Simulation summary

MnF2 (P42/nmc) by r2SCAN+U -> volume 12 Å³ per atom; vs expt.: MnF2 (P42/mnm): volume = 13.11 Å³/atom (diffraction)
La3Ni2Si3 (Cmcm) by r²SCAN -> mean Bader charge (La) 1.45 e, mean Bader charge (Ni) -0.69 e, mean Bader charge (Si) -0.98 e
KVBr3 (P63/mmc) by r2SCAN+U+rVV10 -> electron effective mass 4.50 electron masses
V2MoMn3 (P4/mmm) by r²SCAN -> formation energy -0.1 eV per atom
Li3LuP2 (P-3m1) by r²SCAN -> electrons per atom (filled shells, Lu 5d) 2.0, electrons per atom (filled shells, Lu 4f) 14, band centre from the valence band top (filled shells, Lu 4f) -5.04 eV, electrons per atom (filled shells, P 3p) 4.5, band centre from the valence band top (filled shells, P 3p) -2.60 eV
Zr5Ga2Si2 (Cmce) by r²SCAN -> formation energy -0.8 eV per atom
AgI2Br4 (P1) by r2SCAN+rVV10 -> mean Bader charge (Ag) 0.56 e, mean Bader charge (I) 0.26 e, mean Bader charge (Br) -0.27 e
MnGa2TeO8 (Cmmm) by r2SCAN+U -> field gradient Vzz (Mn) -7.26 ×10²¹ V/m², field gradient's asymmetry (Mn) 0.26, quadrupole coupling size (Mn) 57.9 MHz, highest NQR line (Mn) 17.2 MHz, field gradient Vzz (Ga) 7.24 ×10²¹ V/m², field gradient's asymmetry (Ga) 0.28
CaLa2Pt2 (P4/mbm) by r²SCAN -> absorption of a small sphere in water (400 to 700 nm) 21 μm²/μm³, absorption of a small sphere in water (700 to 1350 nm) 5.9 μm²/μm³
PrCoSb2 (P4/nmm) by r²SCAN -> shear modulus 40.4 GPa, Young's modulus 102 GPa, Poisson ratio 0.27, density 7.64 g/cm³, hydrostatic bulk modulus 72.5 GPa, universal anisotropy index 0.07
Ca3Fe2O6 (I4/mmm) by r2SCAN+U -> hole mass (in the ab plane) 0.92 m_e
La4GaSn3 (Pmm2) by r²SCAN -> sizes of spin moments (with spin-orbit coupling, La) 0.16 μB
Li3CrNp2Se6 (C2/m) by r²SCAN -> electron mass (at 4° from [101]) 0.76 m_e, electron mass (at 6° from [10−1]) 1.5 m_e, electron mass (along b) 1.6 m_e
Ni7Cu (Fm-3m) by r²SCAN -> nearest neighbours (Ni–Cu) 2.47 Å, nearest neighbours (Ni–Ni) 2.47 Å
La2RhSi2 (C2/m) by r²SCAN -> mean Bader charge (La) 1.44 e, mean Bader charge (Rh) -1.23 e, mean Bader charge (Si) -0.83 e
CrPd6Cu (P4/mmm) by r²SCAN -> plasma frequency 3.71 eV, rms Fermi velocity 2.56 ×10⁵ m/s, resistivity times mean free path 10.8 ×10⁻¹⁶ Ω m², lowest plasma frequency 3.27 eV, highest plasma frequency 3.91 eV, resistivity times mean free path along best axis 10.2 ×10⁻¹⁶ Ω m²